Simulation summary

SevenNet-0 (machine-learned potential) run on tetragonal zircon VBiO₄ [I4₁/amd, No. 141] finished: mean atomic volume = 14.9 Å^3/atom; vs expt.: volume 14.63 Å³/atom (diffraction)